First-principles data

1. MnFe6Al5 intermetallic [Cmmm]: PBEsol E_f -0.30 eV per atom
2. SrAg2Al2 intermetallic [P4/nmm]: PET-OMat-S (machine-learned potential) E_f -0.25 eV per atom
3. Na2CrO4 (sodium chromium oxide) [I-42m]: PBEsol E_f -1.94 eV per atom; vs experimental value: Na2CrO4 (orthorhombic, Cmcm): formation enthalpy = -1329 kJ/mol (298 K)
4. TlCuZrSe3 [Cmcm], (110) surface, 11.0 Å film: HISS+SOC E_vac − E_VBM 5.69 eV
5. Ti6MoFe [I4/mmm], W substituting for Mo, 1 in 4: r2SCAN mean density of states in a window of roughly ±0.4 eV centred on EF 1.307 states/eV per atom
6. Au12CuIn3 intermetallic [Amm2]: r²SCAN+SOC mean density of states in a window of roughly ±0.4 eV centred on EF 0.303 states/eV per atom
7. Zn3Sn2SiO9 [C2]: PBEsol (remark: doubtful) directionally averaged hole effective mass (harmonic mean) 1.805 m_e
8. Y2ScGa2 intermetallic [P4/mbm], Hg atom occupying a Ga lattice site (Hg_Ga), on 1 of 12 sublattice sites: HSE06 mean density of states in a window of roughly ±0.4 eV centred on EF 0.659 states/eV per atom
9. Al4C3 [C2/m]: PBEsol (remark: doubtful: it relaxed to a cell whose proportions differ from the given one's by over 8%) average volume per atom 11.5 A^3/atom; vs experimental value: Al4C3 (R3m): volume = 11.39 Å³/atom (diffraction)
10. TiAu3Zn2 intermetallic [P4/mmm]: r2SCAN mean density of states in a window of roughly ±0.4 eV centred on EF 0.418 states/eV per atom, spin polarization near the Fermi level 14.04 %, largest on-site spin moment 0.832 μB
11. YPd3AuB (yttrium palladium gold boride) [P6/mmm], Ca atom occupying an Y lattice site (Ca_Y) (18-fold site), on 1 of 6 sublattice sites: PBEsol mean density of states in a window of roughly ±0.4 eV centred on EF 0.357 states/eV per atom
12. Pt3Si (platinum silicide) [Pnma], (100) face, film 8.3 angstroms in thickness: HSEsol (remark: doubtful: it includes the strain energy of another functional's geometry) surface formation energy 2.02 J/m²
13. MgCu2SiSe4 [Pmn21], Pd substituting for Cu, 1 in 8: HSE06 (remark: doubtful) computed widest DOS gap near the Fermi level EF 1.175 eV
14. Pb4GeSe5 [I4]: HSE06 computed band gap Eg 0.99 eV; vs experimental value: Pb4GeSe5 (alloy, Fm-3m): band gap = 0.35 eV (300 K)
15. Ba3NiN2O [P4/mmm]: v2-sregTM largest on-site spin moment 0.986 μB
16. TlCoF6 [R-3], Zn substituting for Co, 1 in 4: r2SCAN (remark: doubtful: the cells may differ in a second way, such as a distortion that only some of them made, so their differences needn't come from the stated change) mean density of states in a window of roughly ±0.4 eV centred on EF 0.150 states/eV per atom, spin polarization near the Fermi level -78.43 %
17. PtNb2S6 (platinum niobium sulfide), neutral S vacancy (V_S) (site 1 of 3) in a sheet, supercell of 27 atoms: WC mean density of states in a window of roughly ±0.4 eV centred on EF 0.290 states/eV per atom
18. Hf3Co2CuAu2 intermetallic [Ama2]: r²SCAN+rVV10 (remark: doubtful: it includes the strain energy of another functional's geometry) E_f -0.39 eV per atom
19. RhNiCuZn intermetallic [F-43m], (110) face, film 4.1 angstroms in thickness: LDA mean density of states in a window of roughly ±0.2 eV centred on EF 1.510 states/eV per atom, spin polarization near the Fermi level -40.73 %, largest on-site spin moment 0.408 μB
20. ScPS4 [P-1], sheet, 1 layer: HSE06+D3 computed direct band gap 3.187 eV, directionally averaged hole effective mass (harmonic mean) 1.560 m_e
21. Ca2Cu4Zn3Al intermetallic [P-4m2]: optPBE-vdW mean density of states in a window of roughly ±0.4 eV centred on EF 0.438 states/eV per atom
22. SrPb2Te3 (strontium lead telluride) [P-3m1]: r2SCAN computed band gap Eg 1.57 eV
23. Ba2CuO3 (barium copper oxide) [Immm]: HSEsol mean density of states in a window of roughly ±0.4 eV centred on EF 0.086 states/eV per atom
24. TiNb2Al2 [P4/mbm], Mn substituting for Ti, 1 in 6: PBEsol (remark: doubtful) M_tot per cell 1.738 μB
25. Ge2Si7C3 [Cm]: HSE06 (remark: doubtful: it includes the strain energy of another functional's geometry) E_f 0.28 eV per atom
26. orthorhombic Cr2B: PBEsol E_f -0.42 eV per atom
27. BaRhPd2Ga4 intermetallic [R-3m], (11-20) face, film 10.6 angstroms in thickness: PBEsol surface formation energy 1.01 J/m²
28. CoCuAl2 intermetallic [Fm-3m], (110) face, film 8.2 angstroms in thickness: EAM (force field) surface formation energy 1.17 J/m²
29. MnCoTe2 [P-4m2], sheet, 3 layers: HSE06 computed band gap Eg 0.00 eV
30. Ti6Rh7Al16 intermetallic [Fm-3m]: vdW-DF2 mean density of states in a window of roughly ±0.4 eV centred on EF 0.566 states/eV per atom
31. RuCo2Cu intermetallic [P4/mmm], neutral Ru on the Cu site (Ru_Cu), supercell of 32 atoms: r2SCAN (remark: doubtful) mean density of states in a window of roughly ±0.4 eV centred on EF 0.666 states/eV per atom, spin polarization near the Fermi level -17.29 %, M_tot per cell 41.99 μB, largest on-site spin moment 2.000 μB
32. IrCo5 [Cm], (010) surface, 6.4 Å film: PBEsol surface formation energy 3.00 J/m²